DFT results

formula & space group & system & theory & calculated smallest valence-to-conduction band gap at the same k-point [eV] & observed \\
\hline
HAlO$_{2}$ & Cmc2$_{1}$ & -0.8% biaxial strain parallel to (010) & HSE06@PBE & 7.262 & - \\
TiF2Br2 & Cmmm & +1.6% biaxial strain in the (010) plane & PBE+D3(BJ) & 0.740 & - \\
NaLaHfSnO6 & I-4 & -1.6% uniaxial strain along [110] & PBE0@PBE & 7.034 & - \\
hexagonal CrSi$_{2}$ & - & - & HSE06 hybrid DFT & 1.471 & smallest direct gap = 0.67 eV (optical absorption) \\
beta-MoSi$_{2}$ & P6$_{2}$22 & +2% biaxial strain parallel to (0001) & HSEsol & 0.930 & - \\
cubic CsPbBr$_{3}$ & Pm$\bar{3}$m & P = 2 GPa & LDA (VWN) & 1.294 & - \\
MgZnSiGeO6 & R3 & +1% uniaxial strain along [0001] & HSE06@PBE & 5.204 & - \\
Zn4S3Se & P3m1 & at 1.5 GPa & DFT (PBEsol) & 1.630 & - \\
AlB3N4 & Imm2 & - & r2SCAN meta-GGA & 3.359 & - \\
ordered Ge$_{0.0625}$Si$_{0.9375}$ & P3m1 & [0001]–[11$\bar{2}$0] shear strain: +3.6% & HSE06@PBE & 1.511 & - \\
GeSi$_{2}$ & Imm2 & +1.6% biaxial strain parallel to (001) & GW (G0W0@PBE) & 1.508 & - \\
ordered Ge$_{0.75}$Si$_{0.25}$ & P$\bar{6}$m2 & uniaxial ε_[0001] = +3%, ε$_{⊥}$ = 0 & HSEsol & 1.030 & - \\
GeS & Cmcm & - & rev-vdW-DF2 & 0.932 & GeS (Pnma): smallest direct gap = 1.7 eV (single crystal, 20 K, photoreflectance) \\
SnO2 & P6222 & - & rSCAN & 2.655 & SnO2 (P42/mnm): band gap = 3.6 eV (bulk) \\
Zr$_{3}$Cl$_{4}$F$_{2}$ & - & atomically thin sheet & HSE06@PBE & 1.960 & - \\
beta-Si$_{3}$N$_{4}$ & - & uniaxially strained by -1.2% along [1$\bar{1}$00] & HSE06@PBE & 6.003 & unstrained Si3N4 (cubic spinel, Fd-3m): band gap = 4.8 eV (powder, soft X-ray absorption and emission spectroscopy) \\
Pb$_{3}$ZrSn$_{2}$O$_{9}$ & Pmm2 & +0.5% biaxial strain parallel to (001) & HSE06@PBE & 3.328 & - \\
Na$_{3}$WN$_{3}$ & Cc & +1.5% biaxial strain parallel to (010) & r2SCAN meta-GGA & 2.000 & - \\
MgZn2O3 & Cmc21 & Cmc21 order with 44% unlike pairs & PBE0@PBE & 3.922 & MgZn2O3 (alloy, P63mc): band gap = 3.99 eV (film, optical transmission) \\
ordered Zr$_{0.75}$Hf$_{0.25}$O$_{2}$ & P$\bar{4}$m2 & - & SCAN & 4.783 & - \\
GaAl$_{2}$Sb$_{2}$As & Imm2 & +1.5% biaxial strain parallel to (001) & PBE+D3 & 0.476 & - \\
Ta3N5 & Imm2 & +3% biaxial strain in the (001) plane & HSE06@PBE & 2.529 & - \\
ordered Ba$_{0.75}$Sr$_{0.25}$Te & Pm$\bar{3}$m & uniaxial ε_[110] = +2%, ε$_{⊥}$ = 0 & HSE06@PBE & 2.200 & - \\
CdSnZnO$_{3}$ & Pmm2 & - & DFT (PBE) & 0.819 & - \\